First-principles data

- BaYGe2 (space group P4/mmm): DFT (r2SCAN) calculated energy band gap 0.00 eV
- aluminium oxide hydroxide (AlO(OH)) (space group Pmn2$_{1}$): hybrid DFT (HSE06) calculated energy band gap 7.95 eV
- Li4SeS4 (space group C2/m): HSEsol calculated energy band gap 2.40 eV
- In2HfO5 (space group P-1): DFT (r2SCAN) calculated energy band gap 2.55 eV
- (CH$_{4}$ON$_{2}$)$_{2}$(As$_{4}$O$_{6}$) (space group P-4m2): HSE06+D3 calculated energy band gap 5.07 eV
- strontium monotelluride (SrTe) (space group P4/nmm): hybrid DFT (HSE06) calculated energy band gap 1.73 eV; vs measured: SrTe (Fm-3m): smallest direct gap 3.6 eV (optical spectroscopy)
- LiSi2N3 (space group Pbcn): hybrid DFT (HSE06) calculated energy band gap 6.31 eV; vs measured: LiSi2N3 (Cmc21): optical gap 6.4 eV (the energy of exciton creation, at an unstated temperature, by diffuse reflectance)
- SrAg$_{3}$GaSe$_{4}$ (space group Fdd2): DFT (r2SCAN) calculated energy band gap 0.76 eV
- YNiNbO5 (space group P-1): r2SCAN+U calculated energy band gap 2.62 eV
- La2SnO4 (space group P212121): r2SCAN+rVV10 calculated energy band gap 2.20 eV
- Li$_{2}$BeCl$_{4}$ (space group I-42d): DFT (r2SCAN) calculated energy band gap 6.95 eV
- aluminium orthophosphate (AlPO$_{4}$) (space group P-4n2): hybrid DFT (HSE06) calculated energy band gap 7.62 eV; vs measured: AlPO4 (phase not stated): optical gap 8.1 eV
- CsFeMoO$_{5}$ (space group Pnna): hybrid DFT (HSE06) calculated energy band gap 4.09 eV
- Si2CO2 (space group P1): r2SCAN+rVV10 calculated energy band gap 1.55 eV
- Sc6MnNi (space group Pmc21): DFT (r2SCAN) calculated energy band gap 0.00 eV
- Ru$_{2}$Ag$_{3}$As$_{5}$ (space group Cmc2$_{1}$): r2SCAN+rVV10 calculated energy band gap 0.00 eV